First-principles data

GFN1-xTB (tight binding) predicts that molybdenum-site scandium (Sc_Mo) in TiMoS4 (P-6m2) (1 of 4 replaced) (remark: doubtful: it relaxed to a cell whose proportions differ from the given one's by over 8%) has a density of states within about 0.4 eV of the Fermi level of 0.726 states/eV per atom.
PET-OMAD-S (machine-learned potential) predicts that the (11-20) surface of HgZnSeTe (P3m1) (8.6 Å film) has a surface energy of 0.21 J/m2.
vdW-DF gives the (11-20) surface of MoSiC2 (P3m1) (9.4 Å film) (remark: doubtful: it includes the strain energy of another functional's geometry) a surface energy of 1.94 J/m2.
GGA-PBEsol gives a (110)-oriented surface of Nb2VCN2 (I4/mmm) (8.6 Å thick film) a surface energy of 1.42 J/m2.
GGA-PBEsol gives Co2PtCu (Pmmm) a lattice constant a of 2.596 Å, a lattice constant b of 3.645 Å, a lattice constant c of 5.054 Å, a density of 13.07 g/cm³, a mean distance to the nearest neighbour of 2.449 Å and a shortest distance between two atoms of 2.370 Å.
SevenNet-0 (machine-learned potential) predicts that Mo2Fe (Fmmm) has a formation energy of -0.06 eV/atom.
rev-vdW-DF2 gives 1T-CrTe2 (P-3m1) a lattice constant a of 3.796 Å, a lattice constant c of 6.059 Å, a density of 6.748 g/cm³, a mean distance to the nearest neighbour of 2.683 Å and a mean spacing of the layers of 6.059 Å. Measurements on it find a = 3.788, c = 6.103 Å (powder X-ray diffraction).
GGA-PBEsol gives a neutral P vacancy in InGaPSb (P3m1) (36-atom cell) a density of states within about 0.4 eV of the Fermi level of 0.200 states/eV per atom.
GGA-PBEsol predicts that a (001)-oriented surface of Zr2TaC2N (I4/mmm) (6.8 Å thick film) has a computed band gap of 0.00 eV.
GGA-PBE gives Ge3Si3N8 (Pm) a lattice constant a of 7.867 Å, a lattice constant b of 3.014 Å, a lattice constant c of 7.896 Å, a density of 4.230 g/cm³, a mean distance to the nearest neighbour of 1.771 Å and a β of the conventional cell of 119.7 °.
PET-MAD-S 1.6 (machine-learned potential) gives TiTaVMoSi8 (Pmm2) (remark: doubtful: the cell and its end members may not have kept one structure) an energy of mixing from TiTa2MoSi8 and TiV2MoSi8 in the Pmm2 structure of 4.004 meV/atom.
r²SCAN predicts that Ba6SnSiO10 (I-42m) has a formation energy of -2.83 eV/atom.
GGA-PBE gives a neutral lattice vacancy (V_Ta) in alpha-Ta (simulation box of 32 atoms) a mean outward shift of the defect site's first shell of neighbours of -0.151 Å and a largest shift of a host atom of 0.151 Å.
GGA-PBEsol predicts that Sn3Ge4SiC2 (Cm) has a volume of 20.9 Å³/atom.
r²SCAN gives Si2SnGe (Pmm2) a shear modulus (Hill average) of 49.74 GPa and a Young's modulus (Hill average) of 121.5 GPa.
GGA-PBEsol predicts that neutral antisite platinum on the silicon sublattice (Pt_Si) in Pt4GeSi (C2/m) (simulation box of 24 atoms) has a mean outward shift of the defect site's first shell of neighbours of 0.115 Å and a largest shift of a host atom of 0.413 Å.